DFT results

Calculations on orthorhombic NiVO₃ (space group Cmcm) with r²SCAN yield a volume per atom of 13.6 Å3/atom.
With GGA-PBEsol, we obtain for tetragonal Al₂PSb (space group P-4m2) a volume per atom of 24.6 Å3/atom.
With SCAN, we obtain for rhombohedral MgGeN₂ (space group R3m) a volume per atom of 12.0 Å3/atom.
With LDA, we obtain for rhombohedral K₂TaNbO₆ (space group R-3m) a volume per atom of 12.4 Å3/atom.
Calculations on rhombohedral In₃ScO₆ (space group R-3) (R-3 chemical order, 50% hetero-pairs) with GGA-PBE yield a volume per atom of 13.0 Å3/atom.
Calculations on CuPt-ordered Ga2PAs (space group R3m) with GFN1-xTB (tight binding) yield a volume per atom of 23.2 Å3/atom.
Calculations on Hf2Zr2WC5 (space group R-3m) (-1% biaxial strain in the (0001) plane) with GGA-PBEsol yield a volume per atom of 11.8 Å3/atom.
With MACE-MPA-0 (machine-learned potential), we obtain for LaAuSn (space group P63mc) a volume per atom of 26.4 Å3/atom.
Calculations on trigonal HfMoCN (space group P3m1) (+3% equibiaxial strain in (0001)) with PET-OMat-S (machine-learned potential) yield a volume per atom of 11.4 Å3/atom.
With GGA-PBE, we obtain for tetragonal SiSn (space group I-4m2) a volume per atom of 22.3 Å3/atom.
Calculations on rhombohedral AlNi (space group R-3m) (+1.5% equibiaxial strain in (0001)) with GGA-PBEsol yield a volume per atom of 12.5 Å3/atom. Experimentally, unstrained AlNi (Pm-3m) has a volume of 11.96 Å³/atom (diffraction).
Calculations on orthorhombic MgZnO₂ (space group Pmc2₁) (uniaxially strained by -1% along [100]) with rigid-ion Morse (force field) yield a volume per atom of 11.8 Å3/atom.
With PET-OMat-S (machine-learned potential), we obtain for monoclinic HfGe₄SiN₈ (space group C2/m) a volume per atom of 10.5 Å3/atom.
Calculations on In2GaAlN4 (space group P3m1) (at 12 GPa) with GGA-PBE yield a volume per atom of 12.6 Å3/atom.
Calculations on zinc-blende BP (space group F-43m) (uniaxially strained by -3% along [110]) with CHGNet 0.3.0 (machine-learned potential) yield a volume per atom of 11.6 Å3/atom. When unstrained BP (F-43m) is measured, the volume is 11.77 Å³/atom (diffraction).
Calculations on hexagonal Si₃C₂Ge (space group P6₃mc) with PET-OMat-S (machine-learned potential) yield a volume per atom of 13.2 Å3/atom.
Calculations on cristobalite-type GeO₂ (space group P4₁2₁2) with GGA-PBEsol (remark: doubtful) yield a volume per atom of 14.9 Å3/atom. As measured, GeO2 (P42/mnm) has a volume of 9.20 Å³/atom (diffraction).
Calculations on monoclinic Sr₂HfRuO₆ (space group C2/m) with GGA-PBE yield a volume per atom of 13.1 Å3/atom.
Calculations on Ti2Si3C5 (space group R3m) (-0.8% uniaxial strain along [1-100]) with GGA-PBEsol yield a volume per atom of 11.3 Å3/atom.
Calculations on MnFe3Ni12 (space group P4/mmm) with MEAM (force field) yield a volume per atom of 11.2 Å3/atom.
Calculations on cubic ScZrIr₄ (space group F-43m) with GGA-PBEsol yield a volume per atom of 16.4 Å3/atom.
With LDA, we obtain for β-Nb₂N (-2.4% equibiaxial strain in (0001)) a volume per atom of 12.6 Å3/atom.
Calculations on tetragonal ZnAl₂SiO₆ (space group P4/mmm) with r²SCAN yield a volume per atom of 9.5 Å3/atom.
Calculations on hexagonal Na₂Pt (space group P6₃/mmc) with MACE-MPA-0 (machine-learned potential) yield a volume per atom of 21.5 Å3/atom.
Calculations on CdMnTe2 (space group I-42d) with SevenNet-0 (machine-learned potential) yield a volume per atom of 34.1 Å3/atom.
Calculations on Cu3Au-type HfRh₃ (under 5 GPa) with GGA-PBEsol yield a volume per atom of 14.4 Å3/atom. When HfRh3 (Pm-3m) at ambient pressure is measured, the volume is 14.96 Å³/atom (diffraction).
With GGA-PBEsol, we obtain for Mg3Sn2O5 (space group I4/mmm) a volume per atom of 13.9 Å3/atom.
Calculations on W2S3Se (space group Pmn21) with GFN1-xTB (tight binding) (remark: doubtful: it relaxed to a cell whose proportions differ from the given one's by over 8%) yield a volume per atom of 17.4 Å3/atom.
With MACE-MPA-0+D3(BJ) (machine-learned potential), we obtain for trigonal SnSiO₄ (space group P-3m1) a volume per atom of 22.1 Å3/atom.
Calculations on trigonal MgZn₃O₄ (space group P3m1) with GGA-PBEsol yield a volume per atom of 11.9 Å3/atom.
Calculations on orthorhombic NbMoAl₄ (space group F222) (under 10 GPa) with MACE-MPA-0 (machine-learned potential) yield a volume per atom of 15.1 Å3/atom.
Calculations on rhombohedral GeCr₂SiSe₆ (space group R3) with LDA yield a volume per atom of 20.9 Å3/atom.